Computed values

Ti<sub>2</sub>PbO<sub>6</sub> in Pbcn, orthorhombic by DFT-HSE06 => mean atomic volume 11 Å3/atom
Nb4GaC2 in P63/mmc by DFT-r2SCAN => mean atomic volume 14 Å3/atom
quaternary Heusler GaCoFeMn in F-43m, cubic by DFT-r2SCAN => mean atomic volume 12 Å3/atom
Sr<sub>4</sub>Mg<sub>4</sub>Co<sub>3</sub>SnP<sub>8</sub>O<sub>32</sub> in P1, triclinic by r2SCAN+U => mean atomic volume 12 Å3/atom
TcCd<sub>7</sub>Ag<sub>16</sub>Si<sub>8</sub>O<sub>32</sub> in P1, triclinic by DFT-r2SCAN => mean atomic volume 13 Å3/atom
SmPt3B in P4mm by DFT-r2SCAN => mean atomic volume 16 Å3/atom
Ir<sub>3</sub>Ni<sub>5</sub> in Cmmm, orthorhombic by DFT-r2SCAN => mean atomic volume 12 Å3/atom
GaNd<sub>2</sub>Te in R-3m, rhombohedral by DFT-r2SCAN => mean atomic volume 31 Å3/atom
NiY<sub>2</sub>F<sub>8</sub> in C2/m, monoclinic by r2SCAN+U => mean atomic volume 13 Å3/atom
In<sub>2</sub>Mg<sub>2</sub>S<sub>5</sub> in P3m1, trigonal by r2SCAN+rVV10 => mean atomic volume 22 Å3/atom
Zn<sub>7</sub>SrO<sub>8</sub> in P3m1, trigonal by DFT-r2SCAN => mean atomic volume 13 Å3/atom
orthorhombic Co<sub>2</sub>Si, spin-unpolarized by DFT-r2SCAN => mean atomic volume 10 Å3/atom [lab value: Co2Si (Pnma): volume 10.89 Å³/atom (diffraction)]